DFT-PBEsol run on KSrCO3F (P-6m2) finished: lowest optical-branch frequency at the BZ center (negative for an imaginary mode) = 60.15 cm^-1, mean high-frequency relative permittivity = 2.373, direction-averaged n(0) = 1.540, Δn (ne − no) = -0.122 [lab value: size of the birefringence 0.1049 (at 1064 nm, refractive indices measured at five wavelengths)]
vdW-DF-cx run on Cu2CN2 (No. 139), -2.25% biaxial strain in the (100) plane, other dimensions held finished: lowest optical-branch frequency at the BZ center (negative for an imaginary mode) = 67.25 cm^-1
DFT-PBE run on ReSSe, sheet, on the lattice of WSSe finished: lowest optical-branch frequency at the BZ center (negative for an imaginary mode) = 152.8 cm^-1
DFT-r2SCAN run on KV4Co3O12 (R-3) finished: net magnetization = 0.60 μB/atom
DFT-r2SCAN run on ordered NiGe0.5Si0.5 (No. 25) finished: calculated E_gap = 0.00 eV
DFT-PBE run on ordered Hf0.25Zr0.25Ti0.5Si (No. 6), -1% biaxial strain in the (001) plane finished: distance from Hf to its farthest first-shell neighbor = 2.842 angstrom, ε⊥ (normal to the (001) plane) = 0.892 %
DFT-r2SCAN run on cubic perovskite YAlO3 (Pm-3m) finished: reciprocal of the direction-averaged inverse hole effective mass = 0.752 m0
PET-MAD-S 1.6 (machine-learned potential) run on SnC3 (No. 44) finished: volume per atom = 10.4 Å^3/atom
DFT-r2SCAN run on Mn3Fe3Zr2N2 (No. 115) finished: near-Fermi-level density of states (DOS, window half-width ≈ 0.2 eV) = 0.446 states/eV per atom
DFT-PBEsol run on wurtzite indium antimonide, -1.5% biaxial strain in the (0001) plane, other dimensions held finished: calculated E_gap = 0.00 eV [lab value: unstrained InSb (sphalerite, F-43m): band gap 0.18 eV (at Γ)]
revPBE run on Cd2Si2As3Br3 (No. 8) finished: near-Fermi-level density of states (DOS, window half-width ≈ 0.2 eV) = 0.160 states/eV per atom
HSE06@PBE run on GaAlO3 (No. 161) finished: calculated minimum direct band gap = 5.758 eV [lab value: GaAlO3 (alloy, R-3c): band gap 6.45 eV (film, XPS energy-loss onset)]
GW (G₀W₀@PBE) run on w-boron arsenide, +2.4% biaxial strain in the (0001) plane, other dimensions held finished: calculated minimum direct band gap = 2.185 eV [lab value: unstrained BAs (F-43m): smallest direct gap 4.12 eV (298 K, ellipsometry)]
DFT (LDA) run on zinc-blende cadmium oxide, +1.5% biaxial strain in the (001) plane, other dimensions held (remark: without LO-TO splitting) finished: highest phonon wavenumber at q = 0 (without LO–TO splitting) = 336 cm^-1 [lab value: unstrained CdO (rocksalt, Fm-3m): highest zone-centre phonon 262 cm⁻¹ (infrared measurements)]
PET-OMAD-S (machine-learned potential) run on Ta2Si4C5 (No. 166) (remark: doubtful: it includes the strain energy of another functional's geometry) finished: E_f = -0.07 eV per atom
DFT-PBE run on cubic strontium zirconate (No. 221) finished: volume per atom = 14.5 Å^3/atom [lab value: SrZrO3 (Pnma): volume 13.79 Å³/atom (diffraction)]
DFT-PBE run on VMnB4 (Pmmm), +2.4% biaxial strain in the (100) plane, other dimensions held finished: near-Fermi-level density of states (DOS, window half-width ≈ 0.2 eV) = 0.469 states/eV per atom, spin polarization P close to the Fermi level = 11.19 %, largest atomic spin magnetic moment = 1.864 Bohr magnetons, strain energy = 16.68 meV atom⁻¹, average in-plane normal stress (+ tensile, − compressive) = 13.85 GPa
DFT-PBEsol run on Cr2F3Cl3, two-dimensional crystal finished: lattice constant a = 5.563 angstrom, mean nearest-neighbour (NN) spacing = 2.087 angstrom, out-of-plane distance between the outermost atoms = 2.346 angstrom, minimum first-shell distance around Cr = 1.959 angstrom, distance from Cr to its farthest first-shell neighbor = 1.959 angstrom
LAK run on BaPbSn2O6 (Amm2), on the lattice of SrPbSn2O6 finished: calculated minimum direct band gap = 2.925 eV
DFT-HSE06 run on NaLaHf2O6 (P4/mmm) finished: calculated minimum direct band gap = 5.286 eV
r2SCAN+D3(BJ) run on GaB3N2As2 (Imm2) finished: E_f = 0.09 eV per atom
optB88-vdW run on KCuF2 (P4/mmm) (remark: doubtful; without LO-TO splitting) finished: highest phonon wavenumber at q = 0 (without LO–TO splitting) = 310 cm^-1
PET-MAD-S 1.6 (machine-learned potential) run on Ba2HfS4 (No. 139), -0.75% biaxial strain in the (100) plane finished: strain energy = 1.396 meV atom⁻¹, average in-plane normal stress (+ tensile, − compressive) = -1.087 GPa
DFT (LDA) run on Rb2CsScF6 (I4/m), -1.2% biaxial strain in the (110) plane finished: volume per atom = 18.4 Å^3/atom
DFT-r2SCAN run on ordered Zr0.6Ti0.4N (No. 12) finished: volume per atom = 11.1 Å^3/atom
DFT-PBEsol run on hcp Cu (P63/mmc) finished: c13 = 103.7 GPa, c33 = 299.6 GPa, c44 = 49.53 GPa
DFT-PBE run on Mo7CrN8 (No. 8), -1.5% biaxial strain in the (001) plane, other dimensions held finished: near-Fermi-level density of states (DOS, window half-width ≈ 0.4 eV) = 0.442 states/eV per atom, strain energy = 9.750 meV atom⁻¹, average in-plane normal stress (+ tensile, − compressive) = -10.96 GPa
HSE06@PBE run on scheelite-type strontium tungstate, -4.5% biaxial strain in the (001) plane, other dimensions held finished: calculated E_gap = 6.31 eV
r2SCAN+D3(BJ) run on ordered InP0.5Sb0.5 (No. 160), at 8 GPa finished: near-Fermi-level density of states (DOS, window half-width ≈ 0.2 eV) = 0.017 states/eV per atom
GFN1-xTB (tight binding) run on InGa3N4 (P3m1), -2.4% uniaxial strain along [0001], other dimensions held finished: strain energy = 4.828 meV atom⁻¹, uniaxial stress σ (positive in tension) = -4.730 GPa
DFT-PBEsol run on Na2Li2TeSe3 (P3m1), at 0.5 GPa finished: calculated E_gap = 0.00 eV
DFT-PBE run on Pd (Fm-3m) finished: near-Fermi-level density of states (DOS, window half-width ≈ 0.2 eV) = 2.247 states/eV per atom, ⟨vF⟩ = 2.752 10⁵ m/s, VRH shear modulus G = 44.70 GPa, Hill Young's modulus EH = 123.4 GPa, c11 = 205.7 GPa, c12 = 155.1 GPa [lab value: shear modulus 50 GPa, Young's modulus 117 GPa (fcc), C11 227 GPa (single crystal), C12 177.1 GPa (single crystal, 293 K, ultrasonic)]